First-principles data

Within r2SCAN, LiGaO2 (space group Pna21) is found to have an electron band mass of 0.42 m0. Within revPBE+D3(BJ), a neutral vacancy on the silicon sublattice in tetragonal SnSiGe2 (space group P-4m2) (32-atom supercell, elemental reference states) (remark: doubtful: it includes the strain energy of another functional's geometry) is found to have a formation enthalpy of 1.70 eV. Within PET-OMat-S+D3(BJ) (machine-learned potential), an atomically thin sheet of monoclinic WMoS3Se (space group Pm) (1-layer) is found to have an energy of cleavage of 0.51 J m-2. An atomically thin sheet of Sn2Pt2S3Se5 was studied in PBEsol (remark: doubtful), where its ionization potential equals 5.95 eV. Within PBEsol, the (10-10) surface of CrFeSb2 (space group P-3m1) (3.4 Å film) is found to have an electron work function of 4.76 eV. Within PBE, monoclinic Al2AsP (space group P2_1/m) is found to have a bulk modulus K of 67 GPa. Within HSE06+D3(BJ), the (11-20) surface plane of hexagonal SrCaO2 (space group P-6m2) (slab thickness = 3.4 Å) is found to have an ionization potential of 2.45 eV. monoclinic Al7GaTe3Se3S2 (space group Pm) was studied in r²SCAN+D3(BJ), where its directionally averaged hole effective mass (harmonic mean) equals 0.345 m0 and its energy relative to the composition-weighted average of Ga8Te3Se3S2 and Al8Te3Se3S2 in their Pm forms equals -6.900 meV per atom. An atomically thin sheet of monoclinic Sn2GeSe6 (space group C2/m) (2-layer) was studied in PBE+D3, where its ionization potential equals 5.78 eV. Within PBE, marcasite-type CuSe2 (remark: doubtful: it includes the strain energy of another functional's geometry) is found to have an enthalpy of formation of -0.07 eV per atom. In the lab, it shows a formation enthalpy of -43.1 kJ/mol, or -0.1489 eV/atom (powder, 298.15 K, calorimetry). Within PBE+D3(BJ), a sheet of SnSSe (space group C2/m) (1 layer) (remark: doubtful) is found to have a directionally averaged hole effective mass (harmonic mean) of 0.495 m0. Within PBEsol, a substitutional barium impurity at the europium site in trigonal EuCd2As2 (space group P-3m1) (1/6 substitution) is found to have a ΔE_sub of 0.14 eV. The (10-10) surface plane of rhombohedral AlCu (space group R-3m) (slab thickness = 7.1 Å) was studied in AM05, where its density of states N(E) averaged over approximately E_F ± 0.2 eV equals 0.271 states/eV per atom. The (001) surface plane of orthorhombic KNaTe (space group Pnma) (slab thickness = 9.4 Å) was studied in PBE, where its conduction band minimum below the vacuum level equals 1.69 eV. Within rev-vdW-DF2, an atomically thin sheet of orthorhombic PAsO4 (space group Pnma) (1-layer) is found to have an energy of cleavage of 0.84 J m-2. The (0001) surface plane of rhombohedral Sc2O3 (space group R-3c) (slab thickness = 7.1 Å) was studied in PBEsol, where its mean nearest-neighbour distance equals 2.025 Å, its film thickness t from the outermost nuclear positions equals 4.605 Å and its minimum distance between any two atoms equals 1.954 Å. Within PBE, hafnium on a lattice site in α-Ta (Hf doping level: 6.25%) is found to have a density of states N(E) averaged over approximately E_F ± 0.4 eV of 1.352 states/eV per atom. The (10-10) surface plane of trigonal Pb6S5Se (space group P-3m1) (slab thickness = 3.6 Å) was studied in PBEsol, where its specific surface energy equals 0.48 J m-2. orthorhombic Al2In2P2AsSb (space group Pmm2) was studied in PW91 (remark: doubtful: it includes the strain energy of another functional's geometry), where its energy relative to the composition-weighted average of In4P2AsSb and Al4P2AsSb in their Pmm2 forms equals 16.17 meV per atom. A neutral vacancy on the germanium sublattice (next to 4 Ge) in trigonal GeSi2 (space group P3m1) (cell size N_atoms = 36) was studied in B3LYP, where its computed E_gap (HOMO-LUMO) equals 0.000 eV, its total magnetic moment per cell equals 0.001 Bohr magnetons and its largest local spin magnetic moment μ_spin equals 0.054 Bohr magnetons. A substitutional antimony impurity at the zirconium site in trigonal WZrSeTe3 (space group P3m1) (1/4 substitution) was studied in rev-vdW-DF2, where its lattice parameter a equals 3.664 Å, its c-axis lattice parameter equals 13.96 Å, its average distance from the dopant site to its 6 nearest neighbors equals 2.960 Å and its relative change in mean atomic volume equals 1.243 %. Within PBE, the (001) surface plane of rocksalt ScSb (slab thickness = 5.9 Å) (remark: doubtful) is found to have an electron work function of 4.19 eV. trigonal BiLuO3 (space group P3m1) was studied in HSE06@PBE, where its computed bandgap equals 3.04 eV. Within LDA, the (110) surface plane of B3 AlSb (slab thickness = 6.5 Å) is found to have a mean nearest-neighbour distance of 2.639 Å, a film thickness t from the outermost nuclear positions of 4.834 Å and a minimum distance between any two atoms of 2.631 Å. orthorhombic Cd3Se2S (space group Cmc2_1) was studied in WC (remark: doubtful: it includes the strain energy of another functional's geometry), where its enthalpy of formation equals -0.58 eV per atom. Within SevenNet-0 (machine-learned potential), a neutral vacancy on the nitrogen sublattice (next to 2 Sc and 4 Y) in triclinic YScN2 (space group P-1) (24-atom supercell, elemental reference states) is found to have a formation enthalpy of 3.77 eV. The (100) surface of SnSiO4 (space group P-421m) (9.1 Å film) was studied in LAK (remark: doubtful: it includes the strain energy of another functional's geometry), where its specific surface energy equals 0.99 J m-2. Within PBEsol, a (100) film of VO2 (about 11 Å thick, with Se for the outermost O) is found to have an electron work function of 5.14 eV. Within PBE, the (010) surface plane of orthorhombic MnNiP (space group Pnma) (slab thickness = 3.4 Å) is found to have a net magnetic moment μ of 1.06 μ_B/atom. B2 LiMg (space group Pm-3m) was studied in r2SCAN, where its density of states N(E) averaged over approximately E_F ± 0.4 eV equals 0.391 states/eV per atom. The (11-20) surface plane of trigonal Hg3SeTe2 (space group P3m1) (slab thickness = 6.8 Å) was studied in PET-OMat-S (machine-learned potential), where its specific surface energy equals 0.12 J m-2. Within PBEsol, a substitutional copper impurity at the manganese site in tetragonal LiMnPO4 (space group I-4) (1/5 substitution) (remark: doubtful: the moment doesn't fit the electron count, so bands are partly filled on this k-mesh) is found to have a computed maximum gap around the Fermi energy of 2.257 eV and a computed E_gap (HOMO-LUMO) of 0.000 eV.